DFT results

| Formula | Symmetry | System | Functional | Remark | Calculated min. direct gap [eV] | expt. |
|---|---|---|---|---|---|---|
| In2Sc2YN5 | C2/m, monoclinic | - | DFT (PBE) | - | 1.512 | - |
| 1T-HfS2 | P-3m1 | sheet, 5 layers | DFT-LDA | - | 1.651 | - |
| GaAgSSe | Cc, monoclinic | - | HSE06@PBE | - | 1.607 | GaAgSSe (alloy, I-42d): band gap = 2.33 eV (nanostructure, UV-vis absorption edge extrapolation) |
| Al3As2Sb(11-20) surface | P3m1, trigonal | d_slab = 10.3 Å | HSE06@PBE | - | 1.357 | - |
| Y2O3 | R-3c | - | HSE06@PBE | - | 6.202 | Y2O3 (Ia-3): band gap = 5.7 eV |
| Ga3PAs2 | P63mc | - | HSE06@PBE | - | 1.500 | - |
| AlGaInN3(11-20) surface | P3m1, trigonal | d_slab = 8.1 Å | DFT (PBEsol) | - | 0.998 | - |
| BaHCl | - | (100) slab, thickness ≈ 9 Å, Ca substituted for the outermost Ba | PBE0@PBE | - | 6.030 | - |
| MgPbSeTe(11-20) surface | R3m, rhombohedral | d_slab = 8.5 Å | r2SCAN meta-GGA | - | 2.111 | - |
| wurtzite AlN | P63mc | (10-10) surface, 8.1 Å film | DFT-LDA | - | 2.717 | bulk AlN (2H, P63mc): band gap = 6.2 eV (direct) |
| GeC | P6_3/mmc, hexagonal | - | rev-vdW-DF2 | - | 0.498 | - |
| IrCoSi2 | P21 | (100) surface, 4.6 Å film | DFT (PBEsol) | doubtful: the gap is so narrow that the bands may be crossed or inverted | 0.220 | - |
| ZrSSe(110) surface | Imma, orthorhombic | d_slab = 8.0 Å | HSE06@PBE | - | 1.500 | - |
| SiGe(010) surface | Imm2, orthorhombic | H-passivated thin film, t = 5.9 Å | DFT (PBE) | - | 1.484 | - |
| TiHfO4(100) surface | I-4m2, tetragonal | d_slab = 7.8 Å | HSE03 | - | 4.662 | - |
| InGaO3(0001) surface | R-3, rhombohedral | d_slab = 4.7 Å | PBE+D4 | - | 1.416 | bulk InGaO3 (β-Ga2O3 type, C2/m): band gap = 3.3 eV (approximate) |
| lonsdaleite (C) | P6_3/mmc, hexagonal | (10-11)-oriented surface, H-passivated thin film, t = 12.5 Å | HSE06@PBE | - | 2.896 | bulk C (diamond, Fd-3m): smallest direct gap = 7.3 eV (Γ25'v to Γ15c) |
| geikielite (MgTiO3) | R-3 | (0001) surface, 9.2 Å film | DFT (PBEsol) | - | 3.674 | bulk MgTiO3 (R-3): band gap = 3.7 eV (298 K) |
| Ga2SeS | P3m1, trigonal | - | DFT-LDA | - | 0.919 | - |
| monoclinic ZrLi2O3(010) surface | - | d_slab = 9.1 Å | HSE06@PBE | - | 5.050 | bulk ZrLi2O3 (C2/c): smallest direct gap = 5.5 eV (powder, UV-vis diffuse reflectance) |
| CaSrPBr(110) surface | P4/mmm, tetragonal | d_slab = 12.3 Å | HSE06 hybrid DFT | - | 1.185 | - |
| NiRb2Te2 | Immm, orthorhombic | - | HSE06 hybrid DFT | - | 2.217 | - |
| ZrHf2S6 | C2/m, monoclinic | - | DFT (PBEsol) | - | 0.771 | - |
| beta-PbF2(111) surface | - | d_slab = 3.5 Å | HSE06@PBE | - | 5.877 | bulk PbF2 (Fm-3m): band gap = 5.84 eV (298 K, reflectance) |